Q: What does DFT-r2SCAN give for tetragonal GaCu4 in I-42m, tetragonal?
A: The DOS near E_F (about ±0.2 eV) is 0.378 states/eV per atom.

Q: What does rMS-RPBEl give for tetragonal ordered Hf2Mo0.5W0.5Pb in P4/mmm, tetragonal (+3% biaxial strain in the (100) plane)?
A: The DOS near E_F (about ±0.2 eV) is 0.503 states/eV per atom.

Q: What does DFT (LDA) give for Al (aluminium) (at 5 GPa)?
A: The DOS near E_F (about ±0.2 eV) is 0.374 states/eV per atom and the Fermi velocity averaged over the Fermi surface is 14.78 10⁵ m/s.

Q: What does DFT-HSE06 give for Ta in Fm-3m?
A: The DOS near E_F (about ±0.2 eV) is 0.858 states/eV per atom and the Fermi velocity averaged over the Fermi surface is 7.183 10⁵ m/s.

Q: What does DFT (LDA) give for trigonal U2PN2 in P-3m1, trigonal?
A: The DOS near E_F (about ±0.2 eV) is 1.819 states/eV per atom, the spin polarization around the Fermi energy is 25.99 % and the largest atomic spin magnetic moment is 0.459 μ_B.
As measured, it has an ordered moment of 1.7 μB (for U, 4 K, neutron diffraction).

Task: estimate the MN12-SX result for trigonal NbHf2Se2Te4 in P3m1, trigonal (+4.5% biaxial strain in the (0001) plane).
Answer: DOS near E_F (about ±0.2 eV) 0.205 states/eV per atom

Q: What does r²SCAN-L give for cubic IrMn3N in Pm-3m, cubic (remark: not the ground state; doubtful)?
A: The DOS near E_F (about ±0.2 eV) is 1.295 states/eV per atom.

Task: estimate the DFT-r2SCAN result for tetragonal GaIn2Zr3 in P4/mmm, tetragonal (-2.25% uniaxial strain along [100], other dimensions held).
Answer: DOS near E_F (about ±0.2 eV) 0.615 states/eV per atom, ΔE vs. the undeformed cell 6.410 meV per atom and axial stress under uniaxial loading (tensile positive) -4.340 GPa

Task: estimate the DFT-PBEsol result for monoclinic GaIr in P21/c, monoclinic.
Answer: DOS near E_F (about ±0.2 eV) 0.546 states/eV per atom

Q: What does DFT-PBEsol give for orthorhombic Ru3Mo in Pmm2, orthorhombic?
A: The DOS near E_F (about ±0.2 eV) is 0.898 states/eV per atom and the Fermi velocity averaged over the Fermi surface is 4.615 10⁵ m/s.

Q: What does optB88-vdW give for hexagonal Ru3Re in P63/mmc, hexagonal (remark: doubtful)?
A: The DOS near E_F (about ±0.2 eV) is 0.690 states/eV per atom.

Q: What does DFT-HSE06 give for tetragonal Cu4Sc3 in I4/mmm, tetragonal (-1.6% biaxial strain in the (001) plane)?
A: The DOS near E_F (about ±0.2 eV) is 0.395 states/eV per atom, the spin polarization around the Fermi energy is 23.43 %, the largest atomic spin magnetic moment is 0.348 μ_B, the ΔE vs. the undeformed cell is 3.359 meV per atom and the mean in-plane stress σ_∥ (positive = tensile) is -2.124 GPa.

Q: What does DFT-PBEsol give for hexagonal HfN (hafnium mononitride) in P63/mmc, hexagonal (remark: doubtful: the k-mesh, or the interpolation on it, may be too coarse)?
A: The DOS near E_F (about ±0.2 eV) is 0.256 states/eV per atom and the Fermi velocity averaged over the Fermi surface is 5.355 10⁵ m/s.

Q: What does TM give for Fe5Co2 in C2/m?
A: The DOS near E_F (about ±0.2 eV) is 0.514 states/eV per atom, the spin polarization around the Fermi energy is -15.14 % and the largest atomic spin magnetic moment is 2.573 μ_B.

Q: What does DFT-r2SCAN give for Ta2W3Pb in Cmmm?
A: The DOS near E_F (about ±0.2 eV) is 0.545 states/eV per atom.

Task: estimate the DFT (LDA) result for rhombohedral Y2LaB6 in R-3m, rhombohedral (+1% biaxial strain in the (0001) plane).
Answer: DOS near E_F (about ±0.2 eV) 0.429 states/eV per atom

Task: estimate the DFT-r2SCAN result for tetragonal RuCr4 in I4/m, tetragonal (-3% biaxial strain in the (100) plane, other dimensions held).
Answer: DOS near E_F (about ±0.2 eV) 1.008 states/eV per atom, ΔE vs. the undeformed cell 47.35 meV per atom and mean in-plane stress σ_∥ (positive = tensile) -23.19 GPa

Task: estimate the DFT (LDA) result for rhombohedral CdAg2AuSc4 in R-3m, rhombohedral (+3% uniaxial strain along [0001]).
Answer: DOS near E_F (about ±0.2 eV) 0.971 states/eV per atom

Task: estimate the r²SCAN+SOC result for rhombohedral Bi4Cu2Ag in R-3m, rhombohedral.
Answer: DOS near E_F (about ±0.2 eV) 0.450 states/eV per atom

Q: What does DFT-PBEsol give for K2N2Cl in C2/m (+2.25% uniaxial strain along [100], other dimensions held)?
A: The DOS near E_F (about ±0.2 eV) is 0.551 states/eV per atom, the ΔE vs. the undeformed cell is 1.128 meV per atom and the axial stress under uniaxial loading (tensile positive) is 0.793 GPa.

Q: What does DFT (LDA) give for ZrMoCN in R3m?
A: The DOS near E_F (about ±0.2 eV) is 0.384 states/eV per atom and the Fermi velocity averaged over the Fermi surface is 4.875 10⁵ m/s.

Task: estimate the DFT-PBEsol result for Zr2CoAs2 in P63/mmc.
Answer: DOS near E_F (about ±0.2 eV) 0.514 states/eV per atom, Hill shear modulus 72.08 GPa, Hill Young's modulus E_H 186.6 GPa, C11 265.0 GPa, C12 130.1 GPa and C13 115.7 GPa

Q: What does DFT (LDA) give for ScAg5As in P4/mmm?
A: The DOS near E_F (about ±0.2 eV) is 0.543 states/eV per atom.

Task: estimate the M06-SX result for trigonal AlGa2N2P in P3m1, trigonal (at 5 GPa).
Answer: DOS near E_F (about ±0.2 eV) 0.031 states/eV per atom